Simulation summary

triclinic BaCu2GeS3Se in P1
functional: hybrid DFT (HSE06)
calculated direct band gap: 1.892 eV

monoclinic MgCdHgTe3 in Cm
functional: M06-2X
calculated direct band gap: 3.630 eV

cubic cadmium selenide in F-43m, -1.5% uniaxial deformation along [111]
functional: DFT (PBEsol)
calculated direct band gap: 0.401 eV
measured: unstrained CdSe (zincblende, F-43m): band gap 1.7 eV (300 K)

CaBe5As4 in P-3m1
functional: LAK
calculated direct band gap: 1.753 eV

chalcopyrite silver gallium selenide in I-42d, +2.4% uniaxial deformation along [110]
functional: hybrid DFT (HSE06)
calculated direct band gap: 1.386 eV
strain-induced change in total energy: 2.384 meV/atom
longitudinal stress in uniaxial tension (+) or compression (−): 1.256 GPa
measured: unstrained AgGaSe2 (I-42d): band gap 1.8 eV

K2HfI6 in R-3
functional: evGW0@r2SCAN
calculated direct band gap: 4.425 eV

CdHg2Te3 in Cmc21
functional: SOGGA11-X
calculated direct band gap: 1.973 eV

orthorhombic Rb4Li2BiSb in Amm2
functional: DFT (LDA)
calculated direct band gap: 0.588 eV

RbCsIn2Se4 in P-6m2
functional: DD-PBE0
calculated direct band gap: 2.229 eV

Na3LiSr2O4 in Cm, +1% biaxial strain in the (100) plane
functional: RS-DDH
calculated direct band gap: 5.646 eV

monoclinic CoAsO4 in C2/m, (100) in-plane biaxial strain of +1.2%
functional: HISS
calculated direct band gap: 5.358 eV

GeC in R-3m, -0.5% biaxial strain in the (0001) plane
functional: GFN1-xTB (tight binding)
calculated direct band gap: 1.371 eV

orthorhombic KNa2CdH5 in Immm
functional: DFT (r2SCAN)
calculated direct band gap: 2.373 eV

tetragonal Zn3S2Te in I-4m2, -1% uniaxial deformation along [001]
functional: GLLB-SC
calculated direct band gap: 2.156 eV

orthorhombic TlGaAl3As5 in Imm2
functional: hybrid DFT (HSE06)
calculated direct band gap: 1.307 eV

orthorhombic LaGeN2F in Cmcm
functional: evGW0@r2SCAN
calculated direct band gap: 3.010 eV

orthorhombic SrNbNO2 in Ima2
functional: DFT (r2SCAN)
calculated direct band gap: 1.899 eV
measured: SrNbNO2 (perovskite, I4/mcm): band gap 1.8 eV (powder, UV-vis diffuse reflectance spectroscopy)

tetragonal silver cadmium iodide (Ag2CdI4) in P-42m
functional: hybrid DFT (HSE06)
calculated direct band gap: 2.824 eV

monoclinic ordered Hf0.5Zr0.25Ti0.25Se2 in C2/m
functional: DFT (r2SCAN)
calculated direct band gap: 0.339 eV

tetragonal Pb4GeTe5 in I4/mmm, lattice fixed to that of Pb4SnTe5
functional: DSH
calculated direct band gap: 1.001 eV

Ba2STe in R-3m
functional: PBEsol0
calculated direct band gap: 3.333 eV

orthorhombic ordered Sn0.25Si0.75 in Fmm2
functional: SCAN
calculated direct band gap: 0.544 eV

orthorhombic ordered Mg0.25Zn0.75O in Pmm2
functional: mBJ
calculated direct band gap: 3.018 eV
measured: Mg0.25Zn0.75O (alloy, wurtzite, P63mc): band gap 3.8 eV (film, 300 K, optical absorption)

Mg3ZnO4 in Pmm2, -1.5% biaxial strain in the (001) plane
functional: hybrid DFT (HSE06)
calculated direct band gap: 4.663 eV

tetragonal B3As2Sb in P-4m2, lattice fixed to that of B3P2Sb
functional: hybrid DFT (HSE06)
calculated direct band gap: 1.153 eV

Cs2BaH4 in I4/mmm
functional: DD-r2SCANH
calculated direct band gap: 4.953 eV

orthorhombic ordered Sc0.25Ga0.5Al0.25N in Amm2, +0.75% uniaxial deformation along [100]
functional: DD-RSH-CAM
calculated direct band gap: 4.203 eV

Ag2O3 in Fdd2
functional: r2SCAN0
calculated direct band gap: 3.124 eV

Mg2HgSTe2 in Imm2
functional: DFT (PBEsol)
calculated direct band gap: 0.960 eV

monoclinic calcium nitride (Ca3N2) in C2/m
functional: HSEsol
calculated direct band gap: 2.535 eV
measured: Ca3N2 (α, anti-bixbyite, Ia-3): band gap 1.55 eV

monoclinic ordered Zn0.5Cd0.5S0.5Se0.5 in Cm, at p = 1 GPa
functional: GW (G0W0@HSE06)
calculated direct band gap: 2.597 eV
measured: Zn0.5Cd0.5S0.5Se0.5 (wurtzite, P63mc): band gap 2.45 eV (film, 300 K, optical transmission)

orthorhombic cesium nitrate (CsNO3) in Pmmn, (100) in-plane biaxial strain of +1%
functional: hybrid DFT (HSE06)
calculated direct band gap: 5.213 eV